Computed values

compound  symmetry  theory  cell volume per atom [Å^3/atom]  experiment
Cs2MnPdF6  Fm-3m, #225  r2SCAN+U  16  -
ScHfOs2  Fm-3m, #225  DFT (r2SCAN)  17  -
NaTlO2  R-3m, #166  r2SCAN+rVV10  13  -
BaCu2GeS4  I222, #23  r2SCAN+rVV10  22  BaCu2GeS4 (P31): volume 21.65 Å³/atom (diffraction)
LiMnSb  P4/nmm, #129  r2SCAN+rVV10  22  -
Cs2CoBrF3  P-3m1  DFT (r2SCAN)  27  -
Y4NiPbSb3  Immm  DFT (r2SCAN)  27  -
Gd2Pd2Tl  P4/mbm, #127  DFT (r2SCAN)  23  -
K2TaTcN4  P21, #4  r2SCAN+rVV10  18  -
Ca2Ni3F12  R3, #146  r2SCAN+U  13  -
Li2ErYTe4  R-3m, #166  rev-vdW-DF2  28  -
cristobalite-type BAsO4  I-4  DFT (PBE)  12  volume 11.26 Å³/atom (diffraction)
LiBi3O4I2  Amm2, #38  r2SCAN+rVV10  21  -
LiBaMg3  C2, #5  DFT (r2SCAN)  30  -
Cd(BF4)2  I4/m, #87  r2SCAN0  13  Cd(BF4)2 (Pbca): volume 12.00 Å³/atom (293 K, diffraction)
LiMgAlF6  P42nm  DFT (r2SCAN)  10  -
SiO2  Cc, #9  DFT (r2SCAN)  15  volume 14.74 Å³/atom (diffraction)
PbGeTe3  R-3, #148  r2SCAN+rVV10  33  -
FeF4  I4/m, #87  r2SCAN+U+rVV10  12  -
CaNiF5  P-1, #2  r2SCAN+U  14  -
Ca3V2O8  R-3m, #166  r2SCAN+U  14  -
La2CuTiO6  P-1  DFT (r2SCAN)  12  -
ReMn2  P63/mmc, #194  DFT (PBE)  12  -
LaPd2Ga  Pnma, #62  DFT (r2SCAN)  20  -
SiI2  R-3, #148  r2SCAN+D4  42  -
MnTaO3F  P21, #4  r2SCAN+U  12  -
ScVGe  I4/mmm  DFT (r2SCAN)  17  -
Au4InBi  F-43m  DFT (r2SCAN)  21  -
LuCuSi  P-6m2  DFT (r2SCAN)  17  LuCuSi (P63/mmc): volume 17.33 Å³/atom (diffraction)
BeAl2VO6  P212121  r2SCAN+U  9  -
V2O5  Fdd2, #43  DFT (r2SCAN)  19  V2O5 (Pmmn): volume 12.80 Å³/atom (292 K, diffraction)
Li2PbMnS4  I-42m, #121  DFT (r2SCAN)  21  -